{"formula": "Fr2HfF6", "sg": "P-3m1", "xc": "PET-MAD-S 1.6 (machine-learned potential)", "elastic constant C44 [GPa]": 12.65, "Poisson's ratio (Hill average)": 0.294, "longitudinal speed of sound in a polycrystal [km/s]": 2.255, "transverse speed of sound in a polycrystal [km/s]": 1.219, "elastic Debye temperature [K]": 144.7}
{"formula": "Sc2CrCo9", "sg": "P4/mmm, no. 123", "xc": "PET-OMat-S (machine-learned potential)", "elastic constant C44 [GPa]": 86.84, "Poisson's ratio (Hill average)": 0.297, "longitudinal speed of sound in a polycrystal [km/s]": 5.106, "transverse speed of sound in a polycrystal [km/s]": 2.743, "elastic Debye temperature [K]": 398.4}
{"formula": "Sc4Sb2AsP", "sg": "P-3m1, no. 164", "xc": "SevenNet-0 (machine-learned potential)", "elastic constant C44 [GPa]": 32.34, "Poisson's ratio (Hill average)": 0.362, "longitudinal speed of sound in a polycrystal [km/s]": 4.660, "transverse speed of sound in a polycrystal [km/s]": 2.168, "elastic Debye temperature [K]": 257.7}
{"formula": "scandium sesquitelluride", "sg": "R-3c, no. 167", "xc": "DFT-PBEsol", "elastic constant C44 [GPa]": 32.69, "Poisson's ratio (Hill average)": 0.296, "longitudinal speed of sound in a polycrystal [km/s]": 3.955, "transverse speed of sound in a polycrystal [km/s]": 2.131, "elastic Debye temperature [K]": 229.9}
{"formula": "HfZr3S6Se2", "sg": "R-3m, no. 166", "xc": "DFT-PBEsol", "elastic constant C44 [GPa]": 26.63, "Poisson's ratio (Hill average)": 0.231, "longitudinal speed of sound in a polycrystal [km/s]": 4.026, "transverse speed of sound in a polycrystal [km/s]": 2.381, "elastic Debye temperature [K]": 275.6}
{"formula": "Ta2CrOs", "sg": "P4/mmm, no. 123", "xc": "PET-OMat-S (machine-learned potential)", "elastic constant C44 [GPa]": 95.58, "Poisson's ratio (Hill average)": 0.307, "longitudinal speed of sound in a polycrystal [km/s]": 4.944, "transverse speed of sound in a polycrystal [km/s]": 2.608, "elastic Debye temperature [K]": 347.9}
{"formula": "Rh2AgCu3", "sg": "P4/mmm, no. 123", "xc": "PET-OMat-S (machine-learned potential)", "elastic constant C44 [GPa]": 81.52, "Poisson's ratio (Hill average)": 0.355, "longitudinal speed of sound in a polycrystal [km/s]": 4.604, "transverse speed of sound in a polycrystal [km/s]": 2.180, "elastic Debye temperature [K]": 305.6}
{"formula": "Nb3Ta2Mo4", "sg": "P-3m1, no. 164", "xc": "DFT-PBEsol", "elastic constant C44 [GPa]": 106.5, "Poisson's ratio (Hill average)": 0.339, "longitudinal speed of sound in a polycrystal [km/s]": 5.465, "transverse speed of sound in a polycrystal [km/s]": 2.698, "elastic Debye temperature [K]": 354.8}
{"formula": "Mg3Rh4Ga", "sg": "P4/mmm, no. 123", "xc": "DFT-PBEsol", "elastic constant C44 [GPa]": 87.51, "Poisson's ratio (Hill average)": 0.277, "longitudinal speed of sound in a polycrystal [km/s]": 5.506, "transverse speed of sound in a polycrystal [km/s]": 3.058, "elastic Debye temperature [K]": 418.0}
{"formula": "MgSc2Rh", "sg": "P4/mmm, no. 123", "xc": "PET-OMat-S (machine-learned potential)", "elastic constant C44 [GPa]": 49.46, "Poisson's ratio (Hill average)": 0.293, "longitudinal speed of sound in a polycrystal [km/s]": 5.007, "transverse speed of sound in a polycrystal [km/s]": 2.710, "elastic Debye temperature [K]": 330.4}
{"formula": "D022 tantalum trialuminide", "sg": "I4/mmm, no. 139", "xc": "MACE-MPA-0 (machine-learned potential)", "elastic constant C44 [GPa]": 133.3, "Poisson's ratio (Hill average)": 0.211, "longitudinal speed of sound in a polycrystal [km/s]": 6.649, "transverse speed of sound in a polycrystal [km/s]": 4.024, "elastic Debye temperature [K]": 533.6}
{"formula": "TaTiW2Co8", "sg": "P3m1, no. 156", "xc": "PET-OMat-S (machine-learned potential)", "elastic constant C44 [GPa]": 73.19, "Poisson's ratio (Hill average)": 0.301, "longitudinal speed of sound in a polycrystal [km/s]": 5.389, "transverse speed of sound in a polycrystal [km/s]": 2.874, "elastic Debye temperature [K]": 415.3}
{"formula": "IrRh6In", "sg": "P4/mmm, no. 123", "xc": "DFT-PBEsol", "elastic constant C44 [GPa]": 148.4, "Poisson's ratio (Hill average)": 0.280, "longitudinal speed of sound in a polycrystal [km/s]": 5.721, "transverse speed of sound in a polycrystal [km/s]": 3.161, "elastic Debye temperature [K]": 432.7}
{"formula": "Mg5PrLu2", "sg": "I4/mmm, no. 139", "xc": "PET-OMat-S (machine-learned potential)", "elastic constant C44 [GPa]": 34.87, "Poisson's ratio (Hill average)": 0.273, "longitudinal speed of sound in a polycrystal [km/s]": 3.700, "transverse speed of sound in a polycrystal [km/s]": 2.068, "elastic Debye temperature [K]": 231.2}
{"formula": "NaTlHg2Sb2", "sg": "P-3m1, no. 164", "xc": "vdW-DF2", "elastic constant C44 [GPa]": 5.59, "Poisson's ratio (Hill average)": 0.351, "longitudinal speed of sound in a polycrystal [km/s]": 2.003, "transverse speed of sound in a polycrystal [km/s]": 0.960, "elastic Debye temperature [K]": 98.68}
{"formula": "RhGe4", "sg": "P3121", "xc": "DFT-r2SCAN", "elastic constant C44 [GPa]": 60.42, "Poisson's ratio (Hill average)": 0.285, "longitudinal speed of sound in a polycrystal [km/s]": 4.927, "transverse speed of sound in a polycrystal [km/s]": 2.700, "elastic Debye temperature [K]": 345.5, "lab value": "Debye temperature 340 K (polycrystal, calorimetric, low-temperature specific heat)"}
{"formula": "V2MoAl", "sg": "P42/mmc, no. 131", "xc": "MACE-MPA-0 (machine-learned potential)", "elastic constant C44 [GPa]": 53.24, "Poisson's ratio (Hill average)": 0.312, "longitudinal speed of sound in a polycrystal [km/s]": 6.205, "transverse speed of sound in a polycrystal [km/s]": 3.244, "elastic Debye temperature [K]": 443.3}
{"formula": "SrSbAsO6", "sg": "P312, no. 149", "xc": "SevenNet-l3i5 (machine-learned potential)", "elastic constant C44 [GPa]": 37.59, "Poisson's ratio (Hill average)": 0.286, "longitudinal speed of sound in a polycrystal [km/s]": 5.676, "transverse speed of sound in a polycrystal [km/s]": 3.106, "elastic Debye temperature [K]": 427.4}
{"formula": "Sc4InN5", "sg": "I4/m", "xc": "MACE-MPA-0 (machine-learned potential)", "elastic constant C44 [GPa]": 151.9, "Poisson's ratio (Hill average)": 0.198, "longitudinal speed of sound in a polycrystal [km/s]": 8.448, "transverse speed of sound in a polycrystal [km/s]": 5.184, "elastic Debye temperature [K]": 750.4}
{"formula": "ZrVSb", "sg": "I4/mmm, no. 139", "xc": "PET-MAD-S 1.6 (machine-learned potential)", "elastic constant C44 [GPa]": 25.01, "Poisson's ratio (Hill average)": 0.370, "longitudinal speed of sound in a polycrystal [km/s]": 4.557, "transverse speed of sound in a polycrystal [km/s]": 2.070, "elastic Debye temperature [K]": 258.2}
{"formula": "CsGeO6Cl", "sg": "P312, no. 149", "xc": "DFT-PBEsol", "elastic constant C44 [GPa]": 13.60, "Poisson's ratio (Hill average)": 0.301, "longitudinal speed of sound in a polycrystal [km/s]": 5.022, "transverse speed of sound in a polycrystal [km/s]": 2.679, "elastic Debye temperature [K]": 364.1}
{"formula": "Sr2BiI", "sg": "P4/mmm", "case": "on the lattice of Ca2BiI", "xc": "PET-OMat-S (machine-learned potential)", "elastic constant C44 [GPa]": 9.24, "Poisson's ratio (Hill average)": 0.320}
{"formula": "Ru7Al2", "sg": "P-3m1, no. 164", "xc": "PET-OMat-S (machine-learned potential)", "elastic constant C44 [GPa]": 74.01, "Poisson's ratio (Hill average)": 0.327, "longitudinal speed of sound in a polycrystal [km/s]": 5.985, "transverse speed of sound in a polycrystal [km/s]": 3.034, "elastic Debye temperature [K]": 419.9}
{"formula": "Sc5Ru4In", "sg": "P4/mmm, no. 123", "xc": "PET-OMat-S (machine-learned potential)", "elastic constant C44 [GPa]": 41.50, "Poisson's ratio (Hill average)": 0.316, "longitudinal speed of sound in a polycrystal [km/s]": 4.958, "transverse speed of sound in a polycrystal [km/s]": 2.574, "elastic Debye temperature [K]": 328.5}